Computed values

Q: What does PBE+D3(BJ)-ATM give for rutile O2Ti [P4_2/mnm, no. 136] (-2.4% uniaxial strain along [001], other dimensions held) (remark: without LO-TO splitting)?
A: The highest optical phonon frequency at Γ is 814 cm-1.
As measured, unstrained O2Ti (rutile, P42/mnm) has a highest zone-centre phonon of 826 cm⁻¹ (B2g, highest Raman-active mode).

Task: estimate the DFT-PBEsol result for B2FeMo2 [P4/mbm, no. 127] (+1% uniaxial strain along [100]).
Answer: net magnetization 0.35 Bohr magnetons per atom

Task: estimate the DFT-PBEsol result for BBa2Cl17Zr6 [I4/m, no. 87] (+1.2% biaxial strain in the (110) plane).
Answer: calculated direct gap E_g,dir 1.135 eV

Q: What does B3LYP give for AlAsInSb [R3m, no. 160]?
A: The calculated direct gap E_g,dir is 0.846 eV.

Task: estimate the GFN1-xTB (tight binding) result for wurtzite AsIn (+1% biaxial strain in the (0001) plane).
Answer: energy relative to the unstrained structure 1.545 meV per atom and average in-plane stress (σ_xx + σ_yy)/2 (tensile > 0) 0.888 GPa

Task: estimate the PET-MAD-S 1.6 (machine-learned potential) result for HgSeSnTe [P4/mmm, no. 123].
Answer: VRH shear modulus G 21.62 GPa, VRH Young's modulus 56.74 GPa, second-order elastic constant C11 93.75 GPa, second-order elastic constant C12 49.59 GPa, second-order elastic constant C13 26.29 GPa and second-order elastic constant C33 72.25 GPa

Task: estimate the DFT-PBEsol result for andalusite (Al2O5Si) (+4.5% uniaxial strain along [001]).
Answer: calculated direct gap E_g,dir 4.614 eV
When unstrained Al2O5Si (andalusite, Pnnm) is measured, the band gap is 9.2 eV (300 K, normal-incidence specular reflectance).

Task: estimate the DFT (LDA) result for NiPd2Rh [Pmm2, no. 25].
Answer: net magnetization 0.22 Bohr magnetons per atom

Q: What does DFT-PBEsol give for WRe2 [P-3m1]?
A: The ρ is 20.47 g cm⁻³, the ⟨d_NN⟩ is 2.746 Å, the a-axis length is 2.772 Å, the unit cell dimension c is 13.56 Å and the mean bond length between the Re site and its 12 nearest neighbours is 2.765 Å.

Q: What does GFN1-xTB (tight binding) give for Ga5PAs4 [R3m] (-1% biaxial strain in the (0001) plane)?
A: The average volume per atom is 23.4 Å³ per atom.

Task: estimate the PET-OMat-S (machine-learned potential) result for SiZr [Cmcm, no. 63].
Answer: average volume per atom 20.8 Å³ per atom
As measured, it has a volume of 17.49 Å³/atom (diffraction).

Task: estimate the MS2 result for a sheet of BiS3Sb.
Answer: E_vac − E_CBM 5.26 eV